Simulation summary

| crystal | space group | system | theory | remark | maximum zone-center phonon frequency (no LO-TO splitting) [cm-1] | measured |
|---|---|---|---|---|---|---|
| CuW | Pm-3m, cubic | - | GGA-PBE | without LO-TO splitting | 198 | - |
| CdMgSSe | P3m1, trigonal | - | PET-OMAD-S (machine-learned potential) | without LO-TO splitting | 352 | - |
| AlAs4Ga3 | Amm2, orthorhombic | external pressure of 8 GPa | GGA-PBE | without LO-TO splitting | 394 | - |
| 4H-germanium | - | - | GGA-PBE | without LO-TO splitting | 279 | Ge (diamond type, Fd-3m): highest zone-centre phonon = 301 cm⁻¹ (Raman scattering) |
| O6ScSr2Ta | R-3, rhombohedral | - | SevenNet-l3i5 (machine-learned potential) | without LO-TO splitting | 802 | - |
| LiMgAuSn | F-43m | - | MACE-MPA-0 (machine-learned potential) | without LO-TO splitting | 278 | - |
| scandium aluminate (ScAlO3) | Cm, monoclinic | - | GGA-PBE | without LO-TO splitting | 775 | - |
| AlN2Sc | P4/mmm, tetragonal | +2% axial strain along [100] at fixed cross-section | RPBE | without LO-TO splitting | 596 | - |
| w-aluminum nitride | - | [1-100]–[0001] shear strain: +2.25% | GGA-PBEsol | without LO-TO splitting | 715 | AlN (F-43m): highest zone-centre phonon = 646 cm⁻¹ (film, infrared spectroscopic ellipsometry) |
| zinc-blende InSb | F-43m | -1% biaxial strain in the (111) plane | PET-OMat-S (machine-learned potential) | without LO-TO splitting | 165 | unstrained InSb (zincblende, F-43m): highest zone-centre phonon = 179.6 cm⁻¹ (300 K, polarized micro-Raman) |
| ScCu2 | P6/mmm | at 3 GPa | GGA-PBEsol | without LO-TO splitting | 241 | - |
| CoTe2Zn | R-3m, rhombohedral | - | GGA-PBE | without LO-TO splitting | 201 | - |
| NiAgCu2 | R-3m | - | EAM (force field) | without LO-TO splitting | 262 | - |
| HfZrMo4 | F-43m | at 5 GPa | GGA-PBEsol | without LO-TO splitting | 354 | - |
| InLiNa2P2 | P-4m2, tetragonal | - | PET-OMAD-S (machine-learned potential) | without LO-TO splitting | 374 | - |
| cubic BAs | F-43m | -2.4% biaxial strain in the (001) plane, other dimensions held | GGA-PBE | without LO-TO splitting | 713 | unstrained BAs (zinc blende, F-43m): highest zone-centre phonon = 698 cm⁻¹ (single crystal, 294 K, Raman spectroscopy) |
| AlRu2Ta | P4/mmm, tetragonal | [100]–[001] shear strain: +3.6% | GGA-PBE | without LO-TO splitting | 355 | - |
| NbS8Ta | P422, tetragonal | - | PET-MAD-S 1.6 (machine-learned potential) | without LO-TO splitting | 397 | - |
| PdSb4 | Ccce, orthorhombic | - | GGA-PBEsol | without LO-TO splitting | 128 | - |
| Hf2ZrV2O10 | R3m | - | PET-OMat-S (machine-learned potential) | without LO-TO splitting | 623 | - |
| GeSiTi2 | Pmmm, orthorhombic | - | GGA-PBEsol | without LO-TO splitting | 367 | - |
| GeSi | Cm, monoclinic | biaxial ε_∥ = +0.8%, (010) plane | GGA-PBE | without LO-TO splitting | 459 | Si0.5Ge0.5 (diamond-type random alloy, Fd-3m): highest zone-centre phonon = 490 cm⁻¹ (film, 300 K, Raman scattering) |
| L12 Cu3Pd | - | biaxial ε_∥ = -2%, (001) plane | MEAM (force field) | without LO-TO splitting | 222 | - |
| Cr3GaO | Pm-3m | at 10 GPa | vdW-DF-cx | without LO-TO splitting | 550 | - |